DFT results

## MgZn2S2Te (space group Imm2), -1.6% uniaxial strain along [100]
r2SCAN results
direction-averaged lattice contribution to the thermal conductivity at 300 K: 9.196 W m-1 K-1
Tr(κ_L)/3 at 300 K with zero isotopic mass variance: 9.563 W m-1 K-1

## scandium gallium aluminum nitride ScGaAl2N4 (space group Cmmm, orthorhombic), at 12 GPa
r2SCAN results
direction-averaged lattice contribution to the thermal conductivity at 300 K: 23.51 W m-1 K-1
Tr(κ_L)/3 at 300 K with zero isotopic mass variance: 23.70 W m-1 K-1

## cesium lanthanum sulfide CsLaS2 (space group R-3m, rhombohedral)
PET-OMat-S (machine-learned potential) results
direction-averaged lattice contribution to the thermal conductivity at 300 K: 2.476 W m-1 K-1
κ_lat ⊥ c at 300 K: 2.864 W m-1 K-1
phonon thermal conductivity along the c-axis at 300 K: 1.701 W m-1 K-1
Tr(κ_L)/3 at 300 K with zero isotopic mass variance: 2.480 W m-1 K-1

## magnesium selenide MgSe (space group P4_2/mnm, tetragonal)
PET-MAD-S 1.6 (machine-learned potential) results
direction-averaged lattice contribution to the thermal conductivity at 300 K: 9.537 W m-1 K-1
κ_lat ⊥ c at 300 K: 8.476 W m-1 K-1
phonon thermal conductivity along the c-axis at 300 K: 11.66 W m-1 K-1
Tr(κ_L)/3 at 300 K with zero isotopic mass variance: 9.984 W m-1 K-1

## rubidium lithium zinc sulfide RbLiZnS2 (space group I-4m2, tetragonal)
PET-OMAD-S+D3(BJ) (machine-learned potential) results
direction-averaged lattice contribution to the thermal conductivity at 300 K: 3.555 W m-1 K-1
κ_lat ⊥ c at 300 K: 4.293 W m-1 K-1
phonon thermal conductivity along the c-axis at 300 K: 2.079 W m-1 K-1
Tr(κ_L)/3 at 300 K with zero isotopic mass variance: 3.646 W m-1 K-1

## magnesium beryllium selenide MgBeSe2 (space group P-4m2, tetragonal)
PET-OMAD-S (machine-learned potential) results
direction-averaged lattice contribution to the thermal conductivity at 300 K: 23.41 W m-1 K-1
κ_lat ⊥ c at 300 K: 26.30 W m-1 K-1
phonon thermal conductivity along the c-axis at 300 K: 17.64 W m-1 K-1
Tr(κ_L)/3 at 300 K with zero isotopic mass variance: 26.03 W m-1 K-1

## w-BN (space group P63mc), +1% biaxial strain in the (11-20) plane
PET-OMat-S (machine-learned potential) results
direction-averaged lattice contribution to the thermal conductivity at 300 K: 552.9 W m-1 K-1
κ_lat ⊥ c at 300 K: 572.2 W m-1 K-1
phonon thermal conductivity along the c-axis at 300 K: 514.3 W m-1 K-1
Tr(κ_L)/3 at 300 K with zero isotopic mass variance: 1045 W m-1 K-1
experiment: unstrained BN (F-43m): thermal conductivity 760 W/(m K) (300 K); unstrained BN (hexagonal, P63/mmc): thermal conductivity 1.7 W/(m K) (polycrystal, along c, 298 K, pyrolytic BN, textured); unstrained BN (phase not stated): thermal conductivity 390 W/(m K) (in the basal plane, 300 K, pyrolytic, parallel to layers, 95.6% dense)

## YNiSb (space group F-43m)
PET-MAD-S 1.6+D3(BJ) (machine-learned potential) results
remark: doubtful
direction-averaged lattice contribution to the thermal conductivity at 300 K: 7.513 W m-1 K-1
Tr(κ_L)/3 at 300 K with zero isotopic mass variance: 7.684 W m-1 K-1
experiment: thermal conductivity 2.3 W/(m K) (300 K, lattice part)

## berndtite (SnS2) (space group P-3m1, trigonal)
r2SCAN+D3(BJ) results
direction-averaged lattice contribution to the thermal conductivity at 300 K: 11.66 W m-1 K-1
κ_lat ⊥ c at 300 K: 16.35 W m-1 K-1
Tr(κ_L)/3 at 300 K with zero isotopic mass variance: 11.92 W m-1 K-1
experiment: SnS2 (P-3m1): thermal conductivity 3.45 W/(m K) (nanostructure, 16 nm, in the basal plane, 295 K, microfabricated thermoelectric measurement platform)

## MgS2 (space group Pa-3)
PET-OMAD-S (machine-learned potential) results
direction-averaged lattice contribution to the thermal conductivity at 300 K: 9.663 W m-1 K-1
Tr(κ_L)/3 at 300 K with zero isotopic mass variance: 9.851 W m-1 K-1

## B3 BeS
PBEsol results
direction-averaged lattice contribution to the thermal conductivity at 300 K: 184.9 W m-1 K-1
Tr(κ_L)/3 at 300 K with zero isotopic mass variance: 204.8 W m-1 K-1

## InSb-I
r2SCAN results
direction-averaged lattice contribution to the thermal conductivity at 300 K: 16.18 W m-1 K-1
Tr(κ_L)/3 at 300 K with zero isotopic mass variance: 16.29 W m-1 K-1
experiment: thermal conductivity 16 W/(m K) (sphalerite, 300 K)